Simulation summary

Compound  Space group  System  Theory  Remark  Result  lab value
Cd4HgS2Se3  R3m  -  r2SCAN  -  lowest optical phonon frequency at Γ (imaginary shown as negative) 20.13 cm-1; orientation-averaged phonon thermal conductivity at room temperature 2.100 W/m·K; 300 K lattice thermal conductivity (LTC) transverse to the c axis 2.435 W/m·K; average κ_L at room temperature (isotopically pure) 2.129 W/m·K  -
AlYLa2O6  R-3  -  PBEsol  -  average volume per atom 12.9 A^3/atom  -
VZrS4  P2/m  -  LDA  doubtful: it includes the strain energy of another functional's geometry  formation energy per atom -1.23 eV atom⁻¹  -
In2YCsI5Br  P1  -  PBEsol  -  bulk modulus B_0 10 GPa  -
Pb2PtRhTi2  P-6m2  -  HSE06  -  formation energy per atom -0.40 eV atom⁻¹  -
Cd2BaP2  P-3m1  -  PET-MAD-S 1.6+D3(BJ) (machine-learned potential)  -  average volume per atom 25.2 A^3/atom  -
molybdenum(VI) oxide-II  P21/m  under biaxial strain of +4.5% in the (001) plane  r2SCAN+rVV10  without LO-TO splitting  highest Γ-point phonon frequency 1035 cm-1  unstrained MoO3 (alpha, orthorhombic layered, Pnma): highest zone-centre phonon 992 cm⁻¹ (300 K, micro-Raman)
Pb3SnO6  R-3  -  MACE-MPA-0 (machine-learned potential)  -  formation energy per atom -1.30 eV atom⁻¹  -
WC-type MoN  P-6m2  -  PBEsol+DMFT  -  maximum PM-phase persistent d-shell moment 0.112 Bohr magnetons; largest instantaneous d-electron local moment 1.698 Bohr magnetons; quasiparticle mass enhancement 1/Z 1.113  -
gallium oxychloride (GaOCl)  P21/m  -  r2SCAN+D3(BJ)  -  theoretical lowest direct band-gap energy E_dir 2.918 eV  -
CsLiTe  P4/nmm  -  PBEsol+D3(BJ)  -  reciprocal of the direction-averaged inverse hole effective mass 0.639 m0  -
Ac2O3  P-3m1  at 12 GPa  PBEsol  without LO-TO splitting  highest Γ-point phonon frequency 443 cm-1  -
cadmium diphosphide (CdP2)  I4122  -  r2SCAN  -  formation energy per atom -0.18 eV atom⁻¹  -
K2MnCl4Br2  I4/mmm  -  PBEsol  -  average volume per atom 26.1 A^3/atom  -
ordered Rb0.5Na0.5H  Amm2  -  SevenNet-l3i5 (machine-learned potential)  doubtful: the cell and its end members may not have kept one structure  enthalpy of mixing ΔH_mix from the P63/mmc end members NaH and RbH 45.04 meV per atom  -
BaV2PdO8  P-3  +2% biaxial strain in the (11-20) plane  PBEsol  -  strain energy 3.255 meV per atom; direction-averaged in-plane stress σ_ip (positive for tension) 1.820 GPa  -
AuPtTi  P4/nmm  -  r2SCAN  without LO-TO splitting  highest Γ-point phonon frequency 263 cm-1  -
TaYN2  P63/mmc  -  r2SCAN+SOC  -  formation energy per atom -1.64 eV atom⁻¹  -
Mo6RuCo  Pm-3  -  r2SCAN  -  net magnetization 0.38 μB/atom  -
Nb2Pd3Pt3  C222  -  BEEF-vdW  -  formation energy per atom -0.52 eV atom⁻¹  -
SrSbBiO6  P312  -1.5% uniaxial strain along [11-20]  PBEsol  -  average volume per atom 15.2 A^3/atom  -
potassium hexafluorotantalate (KTaF6)  R-3  -  r2SCAN  -  G_H 5.38 GPa; Young's modulus (Voigt–Reuss–Hill average) 14.47 GPa; elastic modulus C11 23.51 GPa; elastic modulus C12 8.26 GPa; elastic modulus C13 14.82 GPa  -
Cu4ZnS4Te  I-4  -  r2SCAN  -  average volume per atom 19.1 A^3/atom  -
Al2GaLuO6  R3m  -  MACE-MPA-0 (machine-learned potential)  -  bulk modulus B_0 194 GPa  -